| compound | space group | system | lab value | theory | result |
|---|---|---|---|---|---|
| Zr2Sn3Se10 (zirconium tin selenide) | C2/m | -1.6% uniaxial strain along [010] | - | r²SCAN+D3(BJ) | distance from zirconium to the furthest atom in its first coordination sphere 2.788 Å; average Poisson strain 0.392 % |
| Ta-W-Co compound TaWCo6 | Pmm2 | -1% biaxial strain in the (001) plane | - | hybrid DFT (HSE06) | calculated band gap 0.00 eV |
| NaAg2VS3Se | Cm | - | - | DFT-PBEsol | K_0 18 GPa |
| C14H12Br4 | P-1 | at 1 GPa | C14H12Br4 (P-1): a = 6.614, b = 7.177, c = 8.776 Å (single crystal, 100 K, single-crystal X-ray diffraction, on the paper's own axes) | HSE06+D3 | cell length a 6.521 Å; b-axis length 7.017 Å; cell parameter along the c axis 8.651 Å; calculated density 2.369 g cm⁻³; mean NN distance 1.262 Å; shortest H nearest-neighbour distance 1.084 Å |